First-principles data

[DFT (PBEsol)] MgZn3SnSiO8 (space group R3m, #160) (remark: doubtful): reciprocal of the direction-averaged inverse hole effective mass = 1.353 mₑ
[vdW-DF-C09] Au2In3Sn (10-11) (space group R-3m, #166), d_slab = 4.0 Å: WF = 4.07 eV
[DFT-LDA] B2 IrAl (space group Pm-3m), (110) surface, 14.8 Å film: electronic DOS in a window of about ±0.2 eV centered on the Fermi energy = 0.270 states/eV per atom
[SevenNet-l3i5 (machine-learned potential)] Mn3Fe3Co2 (space group P-4m2), Cr substituting for Mn (next to 4 Fe and 4 Mn), 1 in 12: ΔE_sub = -0.19 eV
[PBE+D3(BJ)] Ga2TeSe (space group Cm, #8): V/N = 26.6 Å^3/atom
[DFT (PBEsol)] ZrTi3Mo4Si8 (space group C2): unit-cell edge length a = 5.909 Å, lattice constant b = 10.26 Å, lattice constant c = 8.431 Å
[DFT-LDA] Sr2H3I (11-20) (space group P-3m1, #164), d_slab = 6.4 Å: ionisation energy = 4.11 eV
[DFT (PBEsol)] Ni3AgZn4 (0 1 0) (space group Cmmm, #65), d_slab = 18.0 Å: WF = 4.49 eV
[DFT (PBE)] Cu2GaAlO4 (11-20) (space group P-3m1, #164), d_slab = 7.3 Å: conduction band minimum below the vacuum level = 3.71 eV
[rev-vdW-DF2] boron nitride (BN) (space group Fmm2, #42), sheet, number of layers: 3: ionisation energy = 5.88 eV
[DFT (PBEsol)] MgCd3Zn4O8 (space group P3m1): formation enthalpy = -1.43 eV/atom
[DFT-LDA] SnSiO4 (0 1 0) (space group Cmmm, #65), d_slab = 12.9 Å: calculated electronic band gap = 1.74 eV
[MACE-MPA-0 (machine-learned potential)] Ga3AlN4 (0 1 0) (space group Cm, #8), d_slab = 7.9 Å: surface energy γ = 1.70 J m-2
[DFT (PBE)] CoIr (space group P4/nmm, #129), Mn replacing Ir (next to 4 Co and 8 Ir), 6.25% Mn doping: unit-cell edge length a = 2.698 Å, lattice constant c = 14.05 Å, average bond length at the dopant site (12 nearest neighbors) = 2.700 Å, volumetric strain based on volume per atom = -0.431 %
[HSE06@PBE] M'-yttrium tantalate (space group P2/c, #13): calculated electronic band gap = 5.93 eV; vs experiment: optical gap 5.1 eV (at an unstated temperature, from absorption and luminescence, on a powder)
[DFT (PBE)] ScGaAl2N4 (1 1 0) (space group P4mm, #99), d_slab = 8.6 Å: surface energy γ = 0.86 J m-2
[DFT (r2SCAN)] WMo2 (space group P-3m1, #164): unit-cell edge length a = 4.468 Å, lattice constant c = 2.737 Å
[DFT (r2SCAN)] Ge5C7 (space group Cm, #8): D_calc = 5.030 g/cm3, mean nearest-neighbor separation = 1.758 Å, unit-cell edge length a = 13.47 Å, lattice constant b = 2.853 Å, lattice constant c = 7.813 Å, conventional-cell β = 100.4 deg
[revPBE] La2Ni4SiGe3 (space group Amm2) (remark: doubtful): electronic DOS in a window of about ±0.4 eV centered on the Fermi energy = 0.736 states/eV per atom
[DFT (PBE)] bcc molybdenum, Fe at a substitutional site, 3.12% Fe doping: electronic DOS in a window of about ±0.4 eV centered on the Fermi energy = 0.677 states/eV per atom, spin polarization near the Fermi level = 3.46 %, net magnetic moment of the simulation cell (spin only) = 2.997 μB, largest local spin magnetic moment μ_spin = 2.493 μB
[AM05] tantalum pentoxide (Ta2O5) (space group Cmmm, #65), N replacing O (site 3 of 3), 20% N doping (remark: doubtful): net magnetic moment of the simulation cell (spin only) = 0.143 μB, largest local spin magnetic moment μ_spin = 0.073 μB
[DFT (PBE)] NiFe (1 1 0) (space group P4mm, #99), d_slab = 3.5 Å: surface energy γ = 2.25 J m-2
[PBEsol+D3(BJ)] wurtzite AlN (space group P63mc) (remark: doubtful: it includes the strain energy of another functional's geometry): formation enthalpy = -1.69 eV/atom; vs experiment: formation enthalpy -318.6 kJ/mol (hexagonal)
[MACE-MPA-0 (machine-learned potential)] CsKSnCl6 (space group F-43m, #216): arithmetic mean of the Voigt and Reuss shear moduli = 4.73 GPa, isotropic Young's modulus in the Voigt–Reuss–Hill (VRH) scheme = 11.73 GPa, elastic modulus C11 = 12.83 GPa, elastic modulus C12 = 4.82 GPa, elastic modulus C44 = 5.29 GPa, ν_VRH = 0.239
[optB88-vdW] ScSbSe2Te (space group R3m, #160), neutral Te antisite on the Se site (next to 6 Sb), 30-atom host supercell: electronic DOS in a window of about ±0.4 eV centered on the Fermi energy = 0.206 states/eV per atom
[TPSS] HfZrTiN3 (space group P3m1, #156): electronic DOS in a window of about ±0.4 eV centered on the Fermi energy = 0.349 states/eV per atom
[PW91] Li2AgCl3 (space group Immm), (010) surface, 7.9 Å film: calculated electronic band gap = 3.06 eV
[optB86b-vdW] L11 NiCu (10-10), d_slab = 5.8 Å: magnetic moment per atom = 0.20 μB/atom
[DFT-LDA] L12 Ni3Fe (space group Pm-3m), (111) surface, 8.1 Å film: magnetic moment per atom = 1.17 μB/atom
[r²SCAN+D4] In2NP (1 1 0) (space group Pmc21, #26), d_slab = 16.6 Å: calculated min. direct gap = 0.684 eV
[DFT (PBEsol)] InCu3O2 (space group R-3m): bulk modulus B = 58 GPa
[RPBE+D3] BiSb3S2Te4 (space group Cm, #8), Se replacing S (next to 3 Bi), sublattice concentration 1/6: calculated widest band gap in the vicinity of the Fermi level = 0.405 eV, calculated energy separation between the highest filled and lowest empty states = 0.405 eV